C3H7CdNO6 (Pna21): calculated and measured properties

Volume: experiment: 10.01 Å³/atom (100 K, diffraction); 9.98 Å³/atom (293 K, diffraction); 10.08 Å³/atom (350 K, diffraction) | calculated: r2SCAN+rVV10 9.65 Å³/atom